First-principles data

| Formula | Space group | System | Method | Remark | Result | experimental value |
|---|---|---|---|---|---|---|
| Cu1 Ge2 La1 Zn1 | I-4m2 | - | AM05 | - | density of states within about 0.2 eV of the Fermi energy 0.433 states/eV per atom | - |
| Al1 Ca1 Pd2 | Pmmn | - | HSE12s+SOC | doubtful | density of states within about 0.2 eV of the Fermi energy 0.347 states/eV per atom | - |
| Al3 Co1 Ru2 | P4/mmm | - | HSE | - | single-crystal elastic constant C33 385.9 GPa; single-crystal elastic constant C44 128.9 GPa; ν (Hill average) 0.245; polycrystalline longitudinal elastic wave velocity vl 7.164 km s⁻¹; polycrystalline transverse sound velocity 4.163 km s⁻¹; elastic-constant Debye temperature TD 591.8 K | - |
| Ag4 Ca1 Mg2 Sr5 | I4/mmm | - | PBEsol+SOC | - | density of states within about 0.4 eV of the Fermi energy 0.762 states/eV per atom | - |
| 1T-MnSe2 | P-3m1 | - | LAK | - | net magnetic moment μ 1.0 μB per atom | MnSe2 (P-3m1): saturation moment per atom = 1.3 μB (monolayer, film, approximate, MBE-grown on GaSe-seeded GaAs) |
| Ag1 Ba1 Pd1 Sr1 | F-43m | - | MS2 | - | density of states within about 0.2 eV of the Fermi energy 0.571 states/eV per atom; mean Fermi speed 5.376 10⁵ m/s | - |
| Hf1 S3 Se5 Sn3 | P3m1 | - | MGGAC | - | average electron effective mass 0.54 mₑ | - |
| K1 Sb1 Sr1 | P4/nmm | - | rVV10 | - | VRH shear modulus G 6.95 GPa; VRH Young's modulus 18.27 GPa; single-crystal elastic constant C11 29.86 GPa; single-crystal elastic constant C12 3.39 GPa; single-crystal elastic constant C13 13.42 GPa | - |
| ruthenium aluminide | Pmmn | - | MACE-MPA-0 (machine-learned potential) | - | mean atomic volume 14 Å3/atom | RuAl (Pm-3m): volume = 13.39 Å³/atom (diffraction) |
| F6 Na2 Te1 | P-31m | - | SevenNet-l3i5+D3(BJ) (machine-learned potential) | - | VRH shear modulus G 18.03 GPa; VRH Young's modulus 47.40 GPa; single-crystal elastic constant C11 61.36 GPa; single-crystal elastic constant C12 30.44 GPa; single-crystal elastic constant C13 36.04 GPa; single-crystal elastic constant C33 55.85 GPa | - |
| Al1 Ga3 O8 Ti1 | Cm | - | GGA-PBEsol | - | polycrystalline longitudinal elastic wave velocity vl 7.480 km s⁻¹; polycrystalline transverse sound velocity 4.062 km s⁻¹; elastic-constant Debye temperature TD 608.5 K | - |
| Ca2ScAgO4 | P4/mmm | - | r²SCAN | - | average electron effective mass 1.05 mₑ | - |
| Ca1 Cu2 Sn2 | C2/m | -1% [001] uniaxial strain | r²SCAN | - | largest Ca–ligand distance in the first coordination shell 3.842 Å; mean transverse strain ε_trans 0.342 % | - |
| Cr1 O2 V1 | R-3m | - | GGA-PBEsol | not the ground state | minimum optical phonon frequency ω_min at the Γ point (imaginary modes negative) 137.3 1/cm | - |
| ordered ZnS0.8Se0.2 | R3m | - | r²SCAN | - | direction-averaged hole mass mh (harmonic mean) 0.431 mₑ | - |
| Mo2 N3 Ta1 | Amm2 | - | GGA-PBEsol | - | polycrystalline longitudinal elastic wave velocity vl 7.499 km s⁻¹; polycrystalline transverse sound velocity 4.209 km s⁻¹; elastic-constant Debye temperature TD 644.1 K | - |
| Ag1 Ni1 Sn1 | I4/mmm | - | r2SCAN+rVV10 | - | density of states within about 0.2 eV of the Fermi energy 0.623 states/eV per atom | - |
| ordered HgSe0.25Te0.75 | Pm | - | Stillinger-Weber (force field) | - | compression modulus 44 GPa | - |
| cubic ReO3 | Pm-3m | - | GGA-PBEsol | - | dimensionless electron–phonon coupling λel-ph 0.201; electron MFP at room temperature 26.43 nm | - |
| ScGaF6 | Fm-3m | - | DFT-LDA | - | mean atomic volume 14 Å3/atom | - |
| Zn2GeSiN4 | I-4 | -2% biaxial strain in the (001) plane | DFT-LDA | - | calculated energy band gap 3.0 eV | - |
| C11b Cr2Al | I4/mmm | -1.6% biaxial strain in the (110) plane | MS2 | - | mean atomic volume 12 Å3/atom | - |
| ordered AlP0.8Sb0.2 | R3m | (0001) biaxial strain, ε = +1% | r²SCAN | - | lattice constant a 4.002 Å; lattice constant c 48.52 Å; density 2.817 g cm⁻³; mean distance to the closest neighbouring atom 2.396 Å; minimum first-shell distance around Sb 2.562 Å; largest Sb–ligand distance in the first coordination shell 2.653 Å | - |
| Cl6 Cs2 Pb1 Sr1 | Fm-3m | - | GGA-PBEsol | - | average electron effective mass 0.56 mₑ | - |